Calculated properties

Calculations on SbOF in Ama2 with r2SCAN+D4 yield a mean atomic volume of 17 Å³/atom. In experiments on SbOF (Pnma), the volume is 16.62 Å³/atom (diffraction).
Calculations on NiGe$_{2}$Se$_{4}$ in P2/m with r²SCAN yield an ε$_{inf}$ of 9.25.
Calculations on In$_{4}$Sn in R-3m with r²SCAN yield a magnetic moment per atom of 0.0 μB/atom.
Calculations on BaZrB$_{2}$O$_{6}$ in Pmn2$_{1}$ with r²SCAN yield a magnetic moment per atom of 0.0 μB/atom.
With r²SCAN, we obtain for fluorite-type PtGa2 in Fm-3m a calculated density of 10.61 g/cm³, an energy relative to competing phases of -44 meV atom⁻¹ and a DOS(E$_{F}$) of 0.36 per eV per atom.
Calculations on BaLuTe$_{2}$ in R-3m with r2SCAN+rVV10 yield a mean atomic volume of 34 Å³/atom.
Calculations on Li$_{2}$YCu$_{2}$Si$_{2}$ in R-3m with r²SCAN yield a bulk resistivity at room temperature of 13 μΩ cm.
With r2SCAN+rVV10, we obtain for Sr$_{2}$ICl$_{3}$ in Pn-3m a calculated bandgap of 4.9 eV.